{"compound": "Au2BaSiS4", "space_group": "P422", "method": "r²SCAN", "E_f [eV/atom]": -0.98}
{"compound": "MnCoNaRbSe3", "space_group": "P21/m", "method": "r²SCAN", "E_f [eV/atom]": -0.95}
{"compound": "GaCrVN", "space_group": "Pmma", "method": "r²SCAN", "E_f [eV/atom]": -0.68}
{"compound": "CrB-type GaSc", "method": "revTPSS", "volume [A^3/atom]": 19.5, "measured": "volume = 19.98 Å³/atom (diffraction)"}